Q: What does revPBE give for orthorhombic SbSBr [Pnma] (remark: it relaxed far from the starting structure)?
A: The lattice constant a is 10.740 Å, the unit cell dimension b is 4.074 Å and the unit cell dimension c is 12.089 Å.
As measured, it has a = 8.26, b = 3.97, c = 9.79 Å (diffraction, on the paper's own axes).

Task: estimate the PBE result for B20 MnSi [P213].
Answer: lattice constant a 4.518 Å
As measured, MnSi (P213) has a = 4.56 Å (B20, 298 K).

Task: estimate the r²SCAN result for Ba2YInSe5 [Cmc21].
Answer: mean atomic volume 30 Å³/atom
Measurements on it find a volume of 29.37 Å³/atom (153 K, diffraction).

Task: estimate the an optimally tuned hybrid with spin-orbit coupling result for scheelite-type BaWO4 [I41/a] (on the r2SCAN structure).
Answer: calculated minimum vertical gap between the valence and conduction bands 7.42 eV

Q: What does r²SCAN give for monoclinic Cs$_2$SnP$_2$Se$_6$ [P2$_1$/c]?
A: The E$_f$ is -0.7 eV per atom.

Q: What does revPBE give for monoclinic InSb$_2$S$_4$Cl [C2/m] (remark: it relaxed far from the starting structure)?
A: The E$_f$ is -0.4 eV per atom.

Task: estimate the MS2 result for Cr7C3 [Pnma] (remark: in its own antiferromagnetic order).
Answer: magnetic moment per atom 0.0 μB per atom

Q: What does AM05 give for monoclinic Na$_2$In$_2$SiS$_6$ [Cc]?
A: The mean atomic volume is 26 Å³/atom.
Experiment gives it a volume of 24.43 Å³/atom (293 K, diffraction).

Task: estimate the PBEsol+U result for CdI2-type CoBr$_2$ (remark: on the crystal relaxed again in that).
Answer: ε(0) 6

Task: estimate the LDA+U result for rock-salt SmTe [Fm$\bar{3}$m] (4f states included as valence states).
Answer: lattice constant a 6.420 Å
Measurements on SmTe (Fm-3m) find a = 6.594 Å (cubic).

Task: estimate the HSEsol result for marcasite-type OsSb$_2$.
Answer: calculated VBM–CBM gap 0.8 eV
Measurements on it find a band gap of 0.2 eV.

Q: What does BEEF-vdW give for monoclinic K$_2$WO$_4$ [C2/m]?
A: The mean atomic volume is 20 Å³/atom.
Experimentally, K2WO4 (C2/m) has a volume of 18.36 Å³/atom (diffraction).